Calculated properties

Crystal, Symmetry, Case, Theory, Result, experiment
CrAlGe, No. 22, -, DFT-r2SCAN, density 5.79 g/cm³; energy above competing phases 152 meV/atom; cohesive energy 3.65 eV/atom; states at Fermi level 0.38 per eV per atom, -
NiAlTeO6, P1, -, r²SCAN+U, shear modulus 84 GPa; Young's modulus 205 GPa, -
Bi2Sn2S5, No. 164, -, r²SCAN+rVV10, volume 25.3 Å³/atom, -
V5Cr, P-3m1, -, DFT-r2SCAN, density 6.42 g/cm³; cohesive energy 4.46 eV/atom; states at Fermi level 1.14 per eV per atom, -
BaSn2Br6, No. 162, -, DFT-r2SCAN, theoretical band gap 2.98 eV, -
ScTi4N5, No. 166, -, DFT-r2SCAN, formation energy -1.99 eV/atom, -
CaAg2Te2, No. 164, -, r²SCAN+rVV10, formation energy -0.80 eV/atom, -
LuFe4Al8, I4/mmm, -, DFT-r2SCAN, net magnetic moment 0.52 μB/atom, -
YFe2Ge2, No. 139, -, DFT-r2SCAN, theoretical band gap 0.00 eV, "band gap = 0 eV (a metal, no gap)"
Rb2GeTeO6, No. 146, -, DFT-r2SCAN, shear modulus 40 GPa; Young's modulus 100 GPa, -
TiNb5C6, No. 12, -, "PBEsol+DMFT at 600 K with a fixed double counting, paramagnetic", "paramagnet's gap by DMFT 0.0 eV; mass enhancement by DMFT 1.07; electronic heat capacity coefficient γ by DMFT, per formula unit 11.5 mJ/(mol K²); instantaneous local moment by DMFT 1.654 μB; lasting local moment by DMFT 0.06 μB", -
(111)-oriented Mn2FeB2 surface, No. 65, -, DFT-r2SCAN, surface energy 2.49 J/m2, -
AgBiBr4, No. 10, -, AFQMC on the volume (with the RPA's size correction), volume by AFQMC 30.55 Å³ per atom; correction by AFQMC to the volume -1.6 %, -
HgPt3O6, No. 65, -, "r²SCAN, Reuss's bound at 300 K", Reuss bulk modulus at 300 K by r2SCAN 208.2 GPa, -
CoRu7, No. 187, no spin, DFT-r2SCAN, bulk modulus 332 GPa, -
Ag2CdSiTeSe3, No. 8, -, DD-r²SCANH with spin-orbit coupling, excess of the least direct gap over the band gap by DD-r2SCANH 0.00 eV, -
AgFe(SeO4)2, No. 12, -, r²SCAN+U, theoretical band gap 1.33 eV, -
BiSbTeSe2, No. 160, -, AFQMC on cohesion (with the RPA's size correction), cohesive energy by AFQMC 2.94 eV per atom; share of the cohesive energy that comes from correlation 82 %, -
VAl, No. 65, -, "r²SCAN+DMFT at 600 K with a fixed double counting, paramagnetic", "paramagnet's gap by DMFT 0.0 eV; mass enhancement by DMFT 1.29; electronic heat capacity coefficient γ by DMFT, per formula unit 3.7 mJ/(mol K²); largest instantaneous local moment along one axis by DMFT 1.84 μB; paramagnet's largest lasting local moment along one axis by DMFT 0.23 μB", -
KLi2As, Pmmn, -, DFT-r2SCAN, formation energy -0.72 eV/atom, -
ZrP2Se6, No. 146, -, DFT-r2SCAN, density 3.98 g/cm³; energy above competing phases -12 meV/atom; cohesive energy 3.68 eV/atom, -
C6H6O8N4, No. 14, -, r²SCAN+rVV10, density 1.92 g/cm³; energy above competing phases 526 meV/atom; cohesive energy 4.61 eV/atom, -
AgZn2AlS4, No. 121, -, DFT-r2SCAN, theoretical band gap 2.42 eV, -
defect chalcopyrite manganese gallium selenide, -, -, DFT-HSE06, theoretical least direct gap 2.70 eV; theoretical band gap with spin-orbit coupling 2.65 eV, "band gap = 2.67 eV (defective chalcopyrite, single crystal, 0 K, temperature-dependent optical absorption)"
RbK2Au3Sb2, R-3m, -, r²SCAN+rVV10, net magnetic moment 0.00 μB/atom, -
AgSbS, No. 62, -, DFT-HSE06, theoretical least direct gap 0.86 eV; theoretical band gap with spin-orbit coupling 0.70 eV, -
K2LiRuH6, No. 164, -, DFT-r2SCAN, shear modulus 10 GPa; Young's modulus 25 GPa, -
Ca4NH5, No. 164, -, DFT-HSE06, theoretical least direct gap 1.34 eV, -
Sc3InS6, R3, -, r²SCAN+rVV10, shear modulus 35 GPa; Young's modulus 92 GPa, -
(114)-oriented CaCu2P2 surface, No. 139, -, DFT-r2SCAN, work function 3.70 eV, -
B20 rhodium silicide, -, -, DFT-r2SCAN, volume 12.8 Å³/atom, RhSi (P21/c): volume = 13.04 Å³/atom (diffraction)
Hf4CN3, R-3m, -, DFT-PBEsol, shear modulus 179 GPa; Young's modulus 441 GPa, -